{"formula": "ZnIn₂SeS₃", "sg": "P2/m", "xc": "an optimally tuned hybrid with spin-orbit coupling", "theoretical band gap [eV]": 2.68}
{"formula": "Bi2In4Se9", "sg": "P21/m", "xc": "HSE06+D3", "theoretical band gap [eV]": 1.75}
{"formula": "hexagonal InGaO₃", "xc": "HSE06", "theoretical band gap [eV]": 3.32, "measured": "InGaO3 (β-Ga2O3 type, C2/m): band gap 3.3 eV (approximate)"}
{"formula": "Ca₄Zr₄TiGe₇O₂₈", "sg": "P1", "xc": "r2SCAN", "theoretical band gap [eV]": 4.77}
{"formula": "CaSc₂O₄", "sg": "Pnma", "xc": "HSE06", "theoretical band gap [eV]": 5.22}
{"formula": "Cs2ZnSnTe4", "sg": "I-42m", "xc": "r2SCAN+rVV10", "theoretical band gap [eV]": 1.08}
{"formula": "Pb₂₄Ti₇SnO₄₀", "sg": "P1", "xc": "r2SCANh", "theoretical band gap [eV]": 3.52}
{"formula": "Sc₂SnTe₄", "sg": "R3̄m", "xc": "HSE06", "theoretical band gap [eV]": 0.91}
{"formula": "Nb3Bi", "sg": "Pm-3n", "xc": "HSE06", "theoretical band gap [eV]": 0.00, "measured": "band gap 0 eV (A15, a metal, no gap)"}
{"formula": "La₃AlTe₆", "sg": "Cmc2₁", "xc": "HSE06", "theoretical band gap [eV]": 1.81}
{"formula": "Mg3ZnSe4", "sg": "Pmn21", "xc": "HSE06", "theoretical band gap [eV]": 3.36}
{"formula": "HfZr₂Se₆", "sg": "P3̄m1", "xc": "HSE06", "theoretical band gap [eV]": 1.11}
{"formula": "KAg₂BiS₃", "sg": "P1̄", "xc": "HSE06 with spin-orbit coupling", "theoretical band gap [eV]": 1.91}
{"formula": "SrTiSi2O7", "sg": "Cmcm", "xc": "TASK", "theoretical band gap [eV]": 4.81}
{"formula": "AgBiP₂Se₆", "sg": "R3̄", "xc": "an optimally tuned hybrid with spin-orbit coupling", "theoretical band gap [eV]": 1.79, "measured": "band gap 1.6 eV (an indirect gap, at 20 K, by optical transmission, on a thin flake)"}
{"formula": "Sr₈YMn₁₅Sb₁₆", "sg": "Cm", "xc": "HSE06", "theoretical band gap [eV]": 0.00}
{"formula": "MgPd₇Se₁₆O₄₀", "sg": "P1̄", "xc": "HSE06+D3", "theoretical band gap [eV]": 3.08}
{"formula": "Mg(BF₄)F", "sg": "C2/c", "xc": "r2SCAN", "theoretical band gap [eV]": 8.49}
{"formula": "NaBi3Se5", "sg": "C2/m", "xc": "HSE06 with spin-orbit coupling", "theoretical band gap [eV]": 0.63}
{"formula": "MgCdTe₂", "sg": "I4̄2d", "xc": "HSE06", "theoretical band gap [eV]": 2.45}
{"formula": "orthorhombic Cd₂SnO₄", "xc": "DD-RSH-CAM with spin-orbit coupling", "theoretical band gap [eV]": 2.96}
{"formula": "Co8Ni8Si32Cl", "sg": "P4/mmm", "case": "no spin", "xc": "r2SCAN", "theoretical band gap [eV]": 0.00}
{"formula": "Li₃AlGeO₅", "sg": "Pna2₁", "xc": "r2SCAN+rVV10", "theoretical band gap [eV]": 4.87}
{"formula": "chalcopyrite AgAlSe₂", "xc": "an optimally tuned hybrid with spin-orbit coupling", "theoretical band gap [eV]": 2.92, "measured": "band gap 2.7 eV (powder, diffuse reflectance)"}